First-principles data

compound	symmetry	case	theory	remark	result	experimental value
Sr5Ag3	Fmmm	La substituting for Sr (4-fold site), 1 in 20	PET-OMat-S (machine-learned potential)	-	substitution energy 0.41 eV	-
ordered Si0.5Sn0.5	Fmmm	neutral interstitial hydrogen atom (H(i)), 32-atom host supercell	LDA	-	density of states within about 0.4 eV of the Fermi level 0.196 states/eV per atom	-
TaSn2	I4/mcm	gallium atom occupying a tin lattice site (Ga(Sn)), 1 out of 16	r2SCAN	-	substitution energy -0.09 eV	-
FeSeF	P3m1	-	TM	-	density of states within about 0.4 eV of the Fermi level 0.752 states/eV per atom; spin polarisation near the Fermi level -18.43 %; largest spin moment on one atom 2.859 μB	-
Sc2CF2	P-3m1	silicon atom occupying a carbon lattice site (Si(C)), dopant: Si, 8.33%	HISS	-	calculated widest gap near the Fermi level 1.625 eV; calculated gap between filled and empty levels 1.625 eV	-
Sn3Ge8Si	Pmm2	-	HSE06	-	calculated gap between filled and empty levels 0.044 eV	-
ZrTa3W8	P3m1	-	PET-OMat-S (machine-learned potential)	-	bulk modulus 225 GPa	-
layered hexagonal MgMoN2	-	antimony atom occupying a magnesium lattice site (Sb(Mg)), 1 out of 8	mBEEF	doubtful: it includes the strain energy of another functional's geometry	substitution energy 7.73 eV	-
BaMgAu	P-6m2	-	MS0	-	density of states within about 0.4 eV of the Fermi level 0.732 states/eV per atom	-
RbTmO2	R-3m	-	PBEsol	-	volume 16.3 Å³/atom	volume 16.57 Å³/atom (diffraction)
InAu5Sb2(100)	P21/m	9.7 Å thick film	WC	-	density of states within about 0.2 eV of the Fermi level 0.404 states/eV per atom	-
SrAgAl3Ga3	P4mm	-	HSE06	-	density of states within about 0.4 eV of the Fermi level 0.246 states/eV per atom; energy of mixing from SrAgAl6 and SrAgGa6 in the P4/mmm structure -18.41 meV/atom	-
CoPt3Ni2Al6	C2/m	cadmium atom occupying an aluminum lattice site (Cd(Al)) (next to 2 Co, 2 Ni and 4 Pt), 1 out of 12	AM05	not the ground state	density of states within about 0.4 eV of the Fermi level 0.459 states/eV per atom; spin polarisation near the Fermi level -9.92 %; net spin moment of the cell 1.672 μB; largest spin moment on one atom 0.758 μB	-
VMo3(010)	Immm	4.4 Å thick film	HSE12s	-	density of states within about 0.2 eV of the Fermi level 1.057 states/eV per atom	-
ZrTi2SnSe8	P2/m	freestanding sheet, 1L nanosheet	LDA	doubtful	work function 5.89 eV	-
ScZr2Co(100)	Pnma	12.3 Å thick film	HSE06	-	work function 3.47 eV	-